Calculated properties

* MoRuTiV (F$\bar{4}$3m, No. 216), using the TiVMoCo cell parameters: r²SCAN average nearest-neighbor distance ⟨d$_{NN}$⟩ 2.597 Å, mean bond length between the Ru site and its 8 nearest neighbours 2.597 Å
* Al$_2$Pd$_9$Sn (P$\bar{3}$m1, No. 164): GGA-PBEsol isotropic aggregate V$_S$ 2.364 km s⁻¹, elastic-constant Debye temperature T$_D$ 322.8 K
* Al$_5$C$_3$N (P6$_3$mc, No. 186): PET-MAD-S 1.6 (machine-learned potential) average volume per atom 11.3 Å3/atom [measured: volume = 11.22 Å³/atom (diffraction)]
* K3LuNb2O8 (P-3m1): GGA-PBEsol elastic constant C$_{33}$ 94.81 GPa, elastic constant C$_{44}$ 12.32 GPa, Poisson's ratio (Voigt–Reuss–Hill average) 0.269, longitudinal sound velocity v$_l$ (polycrystalline) 4.253 km s⁻¹, isotropic aggregate V$_S$ 2.390 km s⁻¹, elastic-constant Debye temperature T$_D$ 307.9 K
* AgAlGeO4 (I-4): GGA-PBEsol elastic constant C$_{33}$ 91.86 GPa, elastic constant C$_{44}$ 29.56 GPa, Poisson's ratio (Voigt–Reuss–Hill average) 0.355, longitudinal sound velocity v$_l$ (polycrystalline) 4.902 km s⁻¹, isotropic aggregate V$_S$ 2.324 km s⁻¹, elastic-constant Debye temperature T$_D$ 321.6 K
* SrMgLa2 (Pmm2): PET-OMat-S (machine-learned potential) bulk modulus K 20 GPa
* Cu$_4$PdZn$_3$ (Im$\bar{3}$m, No. 229): GGA-PBEsol (remark: doubtful: the cell and its end members may not have kept one structure) mixing energy relative to PdCu and ZnCu in the Pm$\bar{3}$m structure -37.67 meV atom⁻¹
* NiSbSc$_2$ (Amm2, No. 38): OFR2 electronic density of states near the Fermi level (within about 0.2 eV) 0.550 states/eV per atom, mean magnitude of the group velocity on the Fermi surface 3.049 10⁵ m/s
* RbHS (Cmcm), at 6 GPa: r²SCAN average volume per atom 19.4 Å3/atom
* NiGaSn (F-43m): rev-vdW-DF2 E$_f$ -0.27 eV per atom
* AuGaS$_2$ (I$\bar{4}$2d, No. 122): r²SCAN lowest optical phonon frequency at Γ (imaginary shown as negative) -46.54 cm-1
* CsNdO$_2$ (R$\bar{3}$m, No. 166), under 4 GPa pressure: GGA-PBEsol (remark: doubtful: the run may have ended in a false, metastable or unconverged electronic or spin state) theoretical band gap E$_g$ 0.00 eV
* Cs2CaS2 (Ibam): LDA average volume per atom 34.5 Å3/atom
* MoNW (C2/m, No. 12): SevenNet-0 (machine-learned potential) E$_f$ -0.23 eV per atom
* AlPdTi (P6$_3$/mmc, No. 194), biaxially strained by +2% in the (0001) plane: OFR2 average volume per atom 15.3 Å3/atom
* Ag$_3$As$_2$O$_8$Sc (C2/m, No. 12), under 8 GPa pressure: HSE06 average volume per atom 12.6 Å3/atom
* AsISr$_2$ (R$\bar{3}$m, No. 166), +3% [1$\bar{1}$00] uniaxial strain, lateral dimensions fixed: CHGNet 0.3.0+D3(BJ) (machine-learned potential) (remark: without LO-TO splitting) maximum zone-center phonon frequency (no LO-TO splitting) 128 cm-1
* Ag$_2$Al$_2$La (I4/mmm, No. 139), +3% uniaxial strain parallel to [110]: vdW-DF3-opt2 (remark: without LO-TO splitting) maximum zone-center phonon frequency (no LO-TO splitting) 347 cm-1
* Ge$_4$MoTi (C2/m, No. 12): WC electronic density of states near the Fermi level (within about 0.2 eV) 0.362 states/eV per atom
* MgZn4S4Te (R3m): r²SCAN average electron effective mass 0.20 m₀
* CGe$_2$SiSn$_4$ (Amm2, No. 38), +1.6% uniaxial strain parallel to [100]: HSE06 electronic density of states near the Fermi level (within about 0.2 eV) 0.116 states/eV per atom, E$_{strained}$ − E$_{unstrained}$ 1.432 meV atom⁻¹, uniaxial normal stress (compression negative) 1.186 GPa
* Hf$_2$VW (Fm$\bar{3}$m, No. 225): PET-OMat-S (machine-learned potential) shear modulus (VRH average) 41.81 GPa, Young's modulus (Voigt–Reuss–Hill average) 113.6 GPa, elastic constant C$_{11}$ 185.4 GPa, elastic constant C$_{12}$ 107.5 GPa, elastic constant C$_{44}$ 43.81 GPa, Poisson's ratio (Voigt–Reuss–Hill average) 0.358
* AuCsF$_6$Fr$_2$ (Fm$\bar{3}$m, No. 225): GGA-PBEsol E$_f$ -1.98 eV per atom
* ordered In$_{0.5}$Al$_{0.5}$TiSb$_2$ (R3m, No. 160): r2SCAN+rVV10 average volume per atom 28.3 Å3/atom